Calculated properties

[DFT-HSE06] Cs₂ThCl₆ [P3̄m1]: calculated smallest direct band-gap energy Eg,dir = 6.34 eV
[HSEsol] K2BrCl [Cmc21]: calculated smallest direct band-gap energy Eg,dir = 5.75 eV, density ρ = 2.44 g/cm^3
[DFT-HSE06] BaCO3 [P41212]: calculated smallest direct band-gap energy Eg,dir = 6.91 eV
[DFT-HSE06] Cs₂HfTe₆ [R32]: calculated smallest direct band-gap energy Eg,dir = 1.67 eV
[r2SCAN0] Cs₂CaCl₄ [I4/mmm]: calculated smallest direct band-gap energy Eg,dir = 7.62 eV, density ρ = 2.98 g/cm^3, energy relative to competing phases = -1 meV per atom
[DFT-HSE06] HgZn4Te5 [I-4]: calculated smallest direct band-gap energy Eg,dir = 1.65 eV, density ρ = 6.06 g/cm^3, energy relative to competing phases = 4 meV per atom
[DFT-PBE] Cs₄KMnS₄ [C2/c]: calculated smallest direct band-gap energy Eg,dir = 0.43 eV
[DFT-r2SCAN] Sr₂SiS₄ [Fd3̄m]: calculated smallest direct band-gap energy Eg,dir = 0.98 eV [observed: Sr2SiS4 (monoclinic P21/m): band gap 4.35 eV (powder, diffuse reflectance)]